Calculated properties

Q: What does optB86b-vdW give for cesium gold oxide (CsAuO2) [C2/m, No. 12]?
A: The atomic volume is 20 Å³ per atom.

Q: What does LDA give for zirconium hafnium niobium nitride (ZrHfNbN3) [P3m1, No. 156] (-2.25% (0001) biaxial strain)?
A: The atomic volume is 11 Å³ per atom.

Q: What does MS2 give for Y2NO [R-3m, No. 166]?
A: The atomic volume is 14 Å³ per atom.

As measured, TlI (Pm-3m) has a volume of 36.99 Å³/atom (diffraction).
Q: What does PET-MAD-S 1.6 (machine-learned potential) give for rock-salt TlI?
A: The atomic volume is 44 Å³ per atom.

Experiment gives PdSn2 (I41/acd) a volume of 21.37 Å³/atom (diffraction).
Task: estimate the LDA result for the Pd-Sn compound PdSn2 [Pnnm, No. 58].
Answer: atomic volume 22 Å³ per atom

Q: What does PET-MAD-S 1.6 (machine-learned potential) give for yttrium silver sulfide (YAgS2) [P-421m, No. 113]?
A: The atomic volume is 22 Å³ per atom.

Q: What does r²SCAN give for CuSiP2 [I-42d]?
A: The atomic volume is 18 Å³ per atom.

Q: What does GGA-PBEsol give for Ag2Te2Se [C2/m]?
A: The atomic volume is 25 Å³ per atom.